{"formula": "ordered AlAs0.2Sb0.8", "sg": "R3m, no. 160", "xc": "DFT (LDA)", "volume [Å³ per atom]": 27.1}
{"formula": "H4NF", "sg": "P63mc, no. 186", "case": "at 6 GPa", "xc": "hybrid DFT (HSE06)", "lattice constant a [Å]": 4.460, "density [g/cm³]": 1.249, "mean distance to the nearest neighbour [Å]": 1.121, "shortest distance from N to its first shell of neighbours [Å]": 1.032, "longest distance from N to its first shell of neighbours [Å]": 1.036, "change in volume [%]": -18.69, "measured": "H4NF (hP4, P63mc) at ambient pressure: a = 4.44 Å; H4NF (solid, P63mc) at ambient pressure: density = 1.015 g/cm³ (298 K)"}
{"formula": "MgCdTe2", "sg": "Amm2", "xc": "DFT (PBEsol)", "volume [Å³ per atom]": 33.7}
{"formula": "dinickel boride (Ni2B)", "sg": "I4/mcm, no. 140", "case": "+2.4% uniaxial strain along [001]", "xc": "hybrid DFT (HSE06)", "lowest optical phonon at the zone centre (negative if imaginary) [cm⁻¹]": 104.7}
{"formula": "MgScInSi", "sg": "Pmmm", "case": "on the lattice of MgScInAl", "xc": "AM05", "theoretical band gap [eV]": 0.00}
{"formula": "Sr2CdAsSb", "sg": "Cmc21, no. 36", "xc": "DFT (r2SCAN)", "theoretical smallest direct gap [eV]": 0.737}
{"formula": "Sc2RuPt", "sg": "P4/mmm, no. 123", "case": "+2% biaxial strain in the (100) plane", "xc": "SOGGA", "remark": "without LO-TO splitting", "highest zone-center phonon frequency [cm⁻¹]": 322}
{"formula": "delta-AuSn", "sg": "P63/mmc, no. 194", "case": "+1% uniaxial strain along [0001], other dimensions held", "xc": "GAM", "theoretical band gap [eV]": 0.00, "measured": "unstrained AuSn (B8_1, P63/mmc): band gap = 0 eV (a metal, no gap)"}
{"formula": "Ti2S", "sg": "P-3m1", "xc": "optB88-vdW", "remark": "doubtful", "mean Fermi velocity [10⁵ m/s]": 2.160}
{"formula": "YAsTe", "sg": "P4/nmm, no. 129", "case": "on the lattice of ScAsTe", "xc": "DFT (PBEsol)", "lowest optical phonon at the zone centre (negative if imaginary) [cm⁻¹]": 64.13}
{"formula": "tetragonal hafnium oxide", "case": "at 5 GPa", "xc": "DFT (PBEsol)", "shear modulus (Hill average) [GPa]": 94.43, "Young's modulus (Hill average) [GPa]": 249.6, "elastic constant C11 [GPa]": 434.1, "elastic constant C12 [GPa]": 265.2, "elastic constant C13 [GPa]": 88.58, "measured": "HfO2 (P21/c) at ambient pressure: shear modulus = 109.2 GPa (powder, sonic resonance at room temperature), Young's modulus = 283.6 GPa (powder, sonic resonance at room temperature)"}
{"formula": "Al2GeS", "sg": "I-42d, no. 122", "case": "-1% biaxial strain in the (110) plane", "xc": "hybrid DFT (HSE06)", "remark": "without LO-TO splitting", "highest zone-center phonon frequency [cm⁻¹]": 406}
{"formula": "InGa2P3", "sg": "I-4m2, no. 119", "case": "+2.4% biaxial strain in the (001) plane, other dimensions held", "xc": "PET-OMat-S (machine-learned potential)", "lowest optical phonon at the zone centre (negative if imaginary) [cm⁻¹]": 75.72}
{"formula": "ScY2N3", "sg": "Immm, no. 71", "xc": "PET-OMat-S (machine-learned potential)", "volume [Å³ per atom]": 13.7}
{"formula": "FeRu2Al", "sg": "R-3m, no. 166", "xc": "DFT (r2SCAN)", "volume [Å³ per atom]": 13.1}
{"formula": "AlIn3Se4", "sg": "Pm-3m", "case": "on the lattice of AlIn3Te4", "xc": "DFT (PBEsol)", "lowest optical phonon at the zone centre (negative if imaginary) [cm⁻¹]": -127.7}
{"formula": "GeAlSbSe", "sg": "P3m1, no. 156", "xc": "SevenNet-0+D3(BJ) (machine-learned potential)", "volume [Å³ per atom]": 25.9}
{"formula": "ScAgNiSn", "sg": "F-43m, no. 216", "xc": "hybrid DFT (HSE06)", "density of states within about 0.2 eV of the Fermi level [states/eV per atom]": 0.276, "mean Fermi velocity [10⁵ m/s]": 6.106, "shear modulus (Hill average) [GPa]": 31.39, "Young's modulus (Hill average) [GPa]": 86.22, "elastic constant C11 [GPa]": 128.4, "elastic constant C12 [GPa]": 106.1}
{"formula": "Zr3NbN4", "sg": "Pm-3m, no. 221", "xc": "hybrid DFT (HSE06)", "theoretical band gap [eV]": 0.00}
{"formula": "thallium hexafluorophosphate (TlPF6)", "sg": "R-3m, no. 166", "case": "+1.6% biaxial strain in the (0001) plane", "xc": "DFT (LDA)", "energy relative to the unstrained cell [meV/atom]": 1.146, "mean in-plane stress, positive in tension [GPa]": 0.981}
{"formula": "zinc-blende SiGe", "sg": "F-43m", "xc": "RPA@r²SCAN", "formation energy [eV per atom]": 0.00}
{"formula": "ordered Sr0.5Ca0.5O", "sg": "P4/mmm, no. 123", "case": "3 + 3 superlattice", "xc": "PBEsol+D3(BJ)", "remark": "doubtful: it includes the strain energy of another functional's geometry", "formation energy [eV per atom]": -3.01}
{"formula": "tin monoxide (SnO)", "sg": "Pmn21, no. 31", "xc": "DD-r²SCANH", "theoretical smallest direct gap [eV]": 3.214, "measured": "SnO (P4/nmm): smallest direct gap = 2.5 eV"}
{"formula": "CsPbTlCl6", "sg": "P312, no. 149", "case": "+1% biaxial strain in the (11-20) plane", "xc": "DFT (r2SCAN)", "strain normal to the (11-20) plane [%]": -1.292}
{"formula": "ordered GaP0.2As0.2Sb0.6", "sg": "R3m, no. 160", "case": "+1.5% uniaxial strain along [11-20], other dimensions held", "xc": "PBE0", "energy relative to the unstrained cell [meV/atom]": 2.250, "uniaxial stress, positive in tension [GPa]": 1.808}
{"formula": "PbZn3STe3", "sg": "R3m, no. 160", "xc": "optB88-vdW", "volume [Å³ per atom]": 30.2}
{"formula": "LiBa2CuAs2", "sg": "P-6m2", "xc": "hybrid DFT (HSE06)", "theoretical band gap [eV]": 1.07}
{"formula": "PbIrF6", "sg": "R-3, no. 148", "xc": "LDA+SOC", "largest spin moment on one atom [μB]": 0.254, "largest orbital moment on one atom, in size [μB]": 0.476}
{"formula": "Ga2BP3", "sg": "P3m1, no. 156", "xc": "DFT (LDA)", "bulk modulus [GPa]": 106}
{"formula": "calcium hexafluorozirconate (CaZrF6)", "sg": "R-3, no. 148", "xc": "DFT (r2SCAN)", "volume [Å³ per atom]": 19.4}
{"formula": "zinc-blende mercury sulfide", "case": "+1.2% shear strain between [110] and [001]", "xc": "hybrid DFT (HSE06)", "theoretical smallest direct gap [eV]": 0.337, "measured": "HgS (F-43m): optical gap = 0.54 eV (film, absorption edge from transmission and reflection)"}
{"formula": "lithium hydrogen selenide (LiHSe)", "sg": "Cc, no. 9", "xc": "DFT (PBEsol)", "volume [Å³ per atom]": 17.5}